Computed values

When an atomically thin sheet of BN (boron nitride) in No. 187 (2-layer stack) is calculated with vdW-DF-cx, the calculated smallest valence-to-conduction band gap at the same k-point is 4.499 eV. In the lab, BN (hexagonal (h-BN), P63/mmc) shows a smallest direct gap of 6.45 eV (film, doped, 300 K, photocurrent excitation spectroscopy).
We ran PBE on a (0001) film of SiO2 (about 7 Å thick) and found that its calculated smallest valence-to-conduction band gap at the same k-point is 3.563 eV.
We ran HSE06@PBE on an atomically thin sheet of Sn₂Ge₂S₃Te in No. 6 (1 layer thick) and found that its calculated smallest valence-to-conduction band gap at the same k-point is 1.291 eV.
When a Ga₄Al₂Sb₃As₃(010) slab in No. 8 (12.5 Å thin film) is calculated with PBE, the calculated smallest valence-to-conduction band gap at the same k-point is 0.660 eV.
We ran r2SCAN on a KCdSb(100) slab in No. 129 (14.4 Å thin film) and found that its calculated smallest valence-to-conduction band gap at the same k-point is 0.663 eV.
We ran HSE06 on the (11-20) surface of Al4P3As in R3m (5.9 Å film) and found that its calculated smallest valence-to-conduction band gap at the same k-point is 1.039 eV.
We ran PBE on an atomically thin sheet of W₂MoS₆ in No. 8 (2-layer stack) and found that its calculated smallest valence-to-conduction band gap at the same k-point is 1.619 eV.
When an AgScS₂(112̄0) slab in No. 160 (3.8 Å thin film) is calculated with GLLB-SC, the calculated smallest valence-to-conduction band gap at the same k-point is 3.814 eV.
We ran HSE06 on a (001) slab of CsCl (cesium chloride) (thickness ≈ 11 Å) and found that its calculated smallest valence-to-conduction band gap at the same k-point is 5.748 eV.
When an atomically thin sheet of As₂Se₃ (arsenic triselenide) in No. 12 (2-layer stack) is calculated with HSE06@PBE, the calculated smallest valence-to-conduction band gap at the same k-point is 1.262 eV. When bulk As2Se3 (phase not stated) is measured, the smallest direct gap is 2.2 eV (single crystal, optical absorption and photoconduction).
When the (010) surface of Ge5C3 in Cm (6.7 Å film) is calculated with rev-vdW-DF2, the calculated smallest valence-to-conduction band gap at the same k-point is 0.260 eV.
When a CuGaPCl(112̄0) slab in No. 160 (7.7 Å thin film) is calculated with r2SCAN, the calculated smallest valence-to-conduction band gap at the same k-point is 2.165 eV.